compound	space group	system	theory	result	lab value
Ti4C2TeSe	P-6m2	-	DFT (PBEsol)	elastic constant C44 133.3 GPa; Poisson's ratio (Hill average) 0.214; longitudinal speed of sound in a polycrystal 7.101 km/s; transverse speed of sound in a polycrystal 4.283 km/s; elastic Debye temperature 587.4 K	-
barium platinum silicide (BaPt2Si)	P63/mmc	-	MACE-MPA-0 (machine-learned potential)	elastic constant C44 25.06 GPa; Poisson's ratio (Hill average) 0.336; longitudinal speed of sound in a polycrystal 3.413 km/s; transverse speed of sound in a polycrystal 1.697 km/s; elastic Debye temperature 199.5 K	-
tantalum arsenide (TaAs)	Fm-3m	-	DFT (r2SCAN)	elastic constant C44 21.54 GPa; Poisson's ratio (Hill average) 0.349	-
HgCdSeTe	P3m1	-	SevenNet-0 (machine-learned potential)	elastic constant C44 8.51 GPa; Poisson's ratio (Hill average) 0.391; longitudinal speed of sound in a polycrystal 2.739 km/s; transverse speed of sound in a polycrystal 1.161 km/s; elastic Debye temperature 121.1 K	-
rock-salt YS	-	-	hybrid DFT (HSE06)	elastic constant C44 22.00 GPa; Poisson's ratio (Hill average) 0.310; longitudinal speed of sound in a polycrystal 5.763 km/s; transverse speed of sound in a polycrystal 3.025 km/s; elastic Debye temperature 366.1 K	C44 = 30 GPa, Poisson's ratio = 0.284 (NaCl type, polycrystal), longitudinal speed of sound = 5794 m/s (NaCl type, polycrystal), transverse speed of sound = 3.18 km/s (from the elastic constants, on a single crystal), Debye temperature = 358 K (single crystal, calorimetric, low-temperature specific heat)
intermetallic Ti5Nb4Al	P4/mmm	-	PET-OMAD-S (machine-learned potential)	elastic constant C44 11.07 GPa; Poisson's ratio (Hill average) 0.437; longitudinal speed of sound in a polycrystal 4.616 km/s; transverse speed of sound in a polycrystal 1.541 km/s; elastic Debye temperature 204.4 K	-
Co2Ag2Ru	I4mm	-	PET-OMat-S (machine-learned potential)	elastic constant C44 61.27 GPa; Poisson's ratio (Hill average) 0.332; longitudinal speed of sound in a polycrystal 4.565 km/s; transverse speed of sound in a polycrystal 2.288 km/s; elastic Debye temperature 315.5 K	-
intermetallic IrAl2	Fm-3m	-	DFT (r2SCAN)	elastic constant C44 49.39 GPa; Poisson's ratio (Hill average) 0.364; longitudinal speed of sound in a polycrystal 5.125 km/s; transverse speed of sound in a polycrystal 2.366 km/s; elastic Debye temperature 310.6 K	-
HfVCSi	R3m	-	SevenNet-l3i5 (machine-learned potential)	elastic constant C44 87.40 GPa; Poisson's ratio (Hill average) 0.334; longitudinal speed of sound in a polycrystal 5.993 km/s; transverse speed of sound in a polycrystal 2.990 km/s; elastic Debye temperature 419.8 K	-
Pb4GeTe5	R-3m	-	PET-OMat-S (machine-learned potential)	elastic constant C44 32.98 GPa; Poisson's ratio (Hill average) 0.279; longitudinal speed of sound in a polycrystal 2.922 km/s; transverse speed of sound in a polycrystal 1.619 km/s; elastic Debye temperature 166.2 K	-
Ta2WSi3C6	P3m1	-	PET-OMat-S (machine-learned potential)	elastic constant C44 59.89 GPa; Poisson's ratio (Hill average) 0.301; longitudinal speed of sound in a polycrystal 6.404 km/s; transverse speed of sound in a polycrystal 3.416 km/s; elastic Debye temperature 494.3 K	-
Ta3TiC2Pb2	P3m1	keeping the Ta3TiC2Ge2 lattice	PET-OMat-S (machine-learned potential)	elastic constant C44 187.0 GPa; Poisson's ratio (Hill average) 0.314; longitudinal speed of sound in a polycrystal 5.485 km/s; transverse speed of sound in a polycrystal 2.859 km/s; elastic Debye temperature 394.9 K	-